Q: What does DFT-PBE give for PbSiGeC [R3m, no. 160]?
A: The formation energy per atom is 0.58 eV per atom.

Task: estimate the PW91 result for a freestanding sheet of lead(II) chloride (-0.5% uniaxial strain along a shortest lattice vector).
Answer: computed energy gap 3.08 eV

Task: estimate the DFT-PBE result for ZrNbN2 [P-6m2] (+4.5% uniaxial strain along [11-20]).
Answer: mean atomic volume 11.6 Å³ per atom

Q: What does DFT-PBE give for MgZnSe2 [P3m1, no. 156] (+1.6% biaxial strain in the (0001) plane)?
A: The ε_s is 9.4.

Q: What does PBE0 give for Ce2SnSiO8 [I-4m2] (+2% biaxial strain in the (110) plane)?
A: The computed lowest direct bandgap is 3.605 eV.

Task: estimate the PET-MAD-S 1.6 (machine-learned potential) result for PTaC2 [P3m1, no. 156] (remark: doubtful: it relaxed to a cell whose proportions differ from the given one's by over 8%).
Answer: formation energy per atom 0.38 eV per atom

Q: What does HSE06@PBE give for spinel MgRh2O4 (-3% uniaxial strain along [001], other dimensions held) (remark: doubtful: the step to a band edge, which was taken from another method's bands, may not hold here)?
A: The computed lowest direct bandgap is 2.905 eV.

Q: What does MACE-MPA-0 (machine-learned potential) give for WMoO4 [P-421m] (remark: doubtful: it relaxed to a cell whose proportions differ from the given one's by over 8%)?
A: The bulk modulus B is 207 GPa.

As measured, MgAuGa (P-62m) has a volume of 17.62 Å³/atom (296 K, diffraction).
Q: What does DFT-PBEsol give for MgAuGa [P-62m]?
A: The mean atomic volume is 17.2 Å³ per atom.

Q: What does MACE-MPA-0 (machine-learned potential) give for Ba3SrHf2O8 [Amm2] (remark: without LO-TO splitting)?
A: The highest Γ-point phonon frequency is 758 1/cm.

Q: What does PBE+D3(BJ) give for InGaS2 [P-6m2, no. 187]?
A: The bulk modulus B is 31 GPa.

Task: estimate the HSE06@PBE result for Cd4HfSnO8 [P2/m, no. 10].
Answer: computed lowest direct bandgap 2.406 eV

Q: What does MACE-MPA-0 (machine-learned potential) give for MgTiS3 [P1, no. 1] (remark: without LO-TO splitting)?
A: The highest Γ-point phonon frequency is 419 1/cm.

Task: estimate the DFT-PBEsol result for HfWTa2Si4 [Pm, no. 6].
Answer: near-Fermi-level density of states (DOS, window half-width ≈ 0.2 eV) 0.481 states/eV per atom

Task: estimate the DFT-PBE result for Al3N2P [P3m1, no. 156].
Answer: near-Fermi-level density of states (DOS, window half-width ≈ 0.4 eV) 0.073 states/eV per atom

Q: What does DFT-PBEsol give for VPt7Si5Ge3 [Pm, no. 6]?
A: The ⟨d⟩ from the V site to its 10 NNs is 2.624 Å.

In the lab, unstrained VF2 (P42/mnm) shows a volume of 12.44 Å³/atom (diffraction).
Q: What does DFT-PBE give for rutile-type vanadium(II) fluoride (-0.5% biaxial strain in the (001) plane)?
A: The mean atomic volume is 12.7 Å³ per atom.

Task: estimate the DFT-PBE result for Co5Pd3Si2Ge2 [Pmm2, no. 25] (at 1.5 GPa).
Answer: mean atomic volume 12.5 Å³ per atom

Task: estimate the DFT-PBEsol result for YGaAl4N6 [Cm] (remark: doubtful).
Answer: reciprocal of the direction-averaged inverse hole effective mass 4.650 mₑ

Task: estimate the DFT-PBEsol result for In3BP3Sb [P3m1].
Answer: formation energy per atom 0.23 eV per atom

Q: What does DFT-r2SCAN give for In4Se3S [Pm-3m]?
A: The mean atomic volume is 24.6 Å³ per atom.

Task: estimate the MACE-MPA-0+D3(BJ) (machine-learned potential) result for zinc-blende GaSb [F-43m] (+2.4% biaxial strain in the (110) plane).
Answer: mean atomic volume 29.7 Å³ per atom

Q: What does TPSS give for ZrTaNb4N6 [P3m1, no. 156] (+1.5% biaxial strain in the (0001) plane)?
A: The computed energy gap is 0.00 eV.

Measurements on unstrained BN (cubic) find a static permittivity of 7.1 (polycrystal, 298 K, hot-pressed compact of crystallites, infrared reflectivity oscillator analysis).
Q: What does DFT-PBEsol give for w-BN [P63mc] (-0.8% biaxial strain in the (10-10) plane)?
A: The ε_s is 6.7.